{"formula": "Al2O3", "sg": "Cmc21", "experimental value": "Al2O3 (α (corundum), R-3c): band gap 9.0 eV (approximate value)", "xc": "HSE06", "theoretical E_gap [eV]": 6.05}
{"formula": "BaMn2Sb2", "sg": "I4/mmm", "experimental value": "band gap 0.41 eV (tetragonal ThCr2Si2-type, four-probe electrical resistivity)", "xc": "HSE06", "theoretical minimum direct band gap [eV]": 1.16}
{"formula": "PbClF", "sg": "F-43m", "experimental value": "PbClF (P4/nmm): volume 20.32 Å³/atom (diffraction)", "xc": "PBEsol", "volume per atom [A^3/atom]": 22.9}
{"formula": "HgGa3", "sg": "R-3m", "xc": "PBEsol", "volume per atom [A^3/atom]": 19.2}
{"formula": "Ba2GaSbS5", "sg": "Pnma", "xc": "r2SCAN+rVV10", "theoretical Kane energy at the minimum direct band gap [eV]": 1.42}
{"formula": "ScNb4GaSi3", "sg": "P21", "xc": "r2SCAN", "total magnetic moment per atom [μB per atom]": 0.00}
{"formula": "BaIr2P2", "sg": "I4/mmm", "xc": "r2SCAN, from the optical spectrum", "plasma frequency of the conduction electrons [eV]": 4.31}
{"formula": "CaPtCd", "sg": "P-62m", "xc": "PBEsol", "square-wire resistivity ρ (w = 8 nm, T = 300 K) [μΩ·cm]": 23.8}
{"formula": "NaLaAu2Sb2", "sg": "P-3m1", "xc": "r2SCAN+rVV10", "volume per atom [A^3/atom]": 25.4}
{"formula": "La4Th", "sg": "I4/m", "xc": "PBEsol", "logarithmically averaged phonon energy ħω_log [meV]": 7.1, "defect-free London length λL [nm]": 66, "coherence length ξ of the defect-free superconductor [nm]": 16, "Fermi-surface variation of the superconducting energy gap Δ [%]": 10, "λep⟨(ħω)²⟩ [meV²]": 101}
{"formula": "Ag2InS2I", "sg": "Cmc21", "xc": "a switching path (energies and Berry phases in r2SCAN+rVV10)", "intrinsic coercive electric field Ec [MV/cm]": 27.2}
{"formula": "YSc2ZrN4", "sg": "R3m", "xc": "r2SCAN", "density [g/cm^3]": 5.50, "energy relative to competing phases [meV per atom]": 38, "cohesion energy [eV atom⁻¹]": 6.69, "DOS(EF) [per eV per atom]": 0.15}
{"formula": "TaTe4I", "sg": "P-1", "xc": "HSE06", "theoretical minimum direct band gap [eV]": 0.70}
{"formula": "KGeBrF2", "sg": "Cmcm", "xc": "r2SCAN+rVV10", "density [g/cm^3]": 3.83, "cohesion energy [eV atom⁻¹]": 3.73}
{"formula": "TiO2", "sg": "C2/m", "experimental value": "TiO2 (phase not stated): refractive index 2.56; TiO2 (rutile, P42/mnm): size of the birefringence 0.287 (visible)", "xc": "PBEsol, of the electrons alone, at long wavelengths", "refr. index": 2.628, "birefringence Δn": 0.437}
{"formula": "BaB2O4 (barium metaborate)", "sg": "Aea2", "xc": "r2SCAN", "theoretical minimum direct band gap [eV]": 5.36}
{"formula": "AgAlSe2", "sg": "P-4m2", "xc": "r2SCAN", "electronic contribution to the dielectric constant from r2SCAN": 6.12}
{"formula": "SrGa4", "sg": "I4/mmm", "xc": "r2SCAN", "total magnetic moment per atom [μB per atom]": 0.00}
{"formula": "Y2CBr2", "sg": "R-3m", "xc": "a calculation of effective masses (r2SCAN on HSE06+D3's structure, without spin-orbit coupling)", "effective hole mass mh* along the direction of smallest mass [mₑ]": 1.20, "mh* along the heaviest direction [mₑ]": 14.7, "separation ΔE between the top valence band and the next lower band at the hole band edge [eV]": 0.00, "minimum interband spacing to the next-higher band over near-edge electron states [eV]": 3.16, "smallest energy separation to the next band among states near the valence band maximum [eV]": 0.00}
{"formula": "KAgF4 (potassium tetrafluoroargentate)", "sg": "C2/m", "xc": "r2SCAN", "total magnetic moment per atom [μB per atom]": 0.00}
{"formula": "NaRe3O9", "sg": "P-3m1", "xc": "r2SCAN", "total magnetic moment per atom [μB per atom]": 0.00}
{"formula": "MgBCH", "sg": "Pca21", "xc": "r2SCAN", "total magnetic moment per atom [μB per atom]": 0.00}
{"formula": "InTaOCl4", "sg": "C2", "xc": "r2SCAN+rVV10", "formation energy per atom [eV atom⁻¹]": -1.79}
{"formula": "CsSb5S8", "sg": "C2/m", "xc": "a learned potential, harmonic, on a structure that the potential relaxed and DFT didn't", "wavenumber of the lowest-lying q = 0 optical phonon computed with an ML potential (negative for an unstable mode) [cm^-1]": -71, "MLIP highest zone-center phonon frequency without the non-analytical correction [cm^-1]": 301, "lowest cell-doubling zone-boundary phonon frequency (MLIP, imaginary modes shown as negative) [cm^-1]": -108, "imaginary soft-mode frequency from an ML potential (most negative value, 0 if none) [cm^-1]": -108, "maximum phonon frequency (machine-learning potential) [cm^-1]": 319}
{"formula": "CsVF6 (cesium hexafluorovanadate(V))", "sg": "R-3", "xc": "r2SCAN+rVV10", "volume per atom [A^3/atom]": 16.1}
{"formula": "Ti5B4N3", "sg": "P-3m1", "xc": "PBE", "density [g/cm^3]": 4.95, "energy relative to competing phases [meV per atom]": 27, "cohesion energy [eV atom⁻¹]": 6.97, "DOS(EF) [per eV per atom]": 0.40}
{"formula": "CsHgTaTe4", "sg": "I-4", "xc": "r2SCAN", "theoretical E_gap [eV]": 1.64}
{"formula": "Lu2Ni3B6", "sg": "Cmmm", "xc": "r2SCAN", "solar absorption efficiency of a flat surface [%]": 43, "quasi-static Q_LSPR (−ε1/ε2) at 633 nm": 0.24, "reflectivity at 633 nm [%]": 59}
{"formula": "LiNO3·H2O", "sg": "Imm2", "case": "wavelength: 532", "xc": "at 532 nm, r2SCAN carried to HSE06's gap by Miller's rule", "effective NLO coefficient at 532 nm for optimised phase-matching angles [pm/V]": 1.35, "nonlinear optical figure of merit d²/n³ for phase matching at 532 nm [pm²/V²]": 0.526, "powder SHG coefficient at 532 nm [pm/V]": 1.54, "maximum SHG coefficient d for parallel pump and harmonic polarizations at 532 nm [pm/V]": 2.52}
{"formula": "KAuS2", "sg": "P4/mbm", "xc": "r2SCAN, of the electrons alone", "refr. index": 2.446}
{"formula": "CuBe2BS4", "sg": "Pmc21", "xc": "r2SCAN", "density [g/cm^3]": 3.21, "energy relative to competing phases [meV per atom]": 3, "cohesion energy [eV atom⁻¹]": 4.52}
{"formula": "PdBiSb", "sg": "P213", "xc": "r2SCAN", "volume per atom [A^3/atom]": 24.5}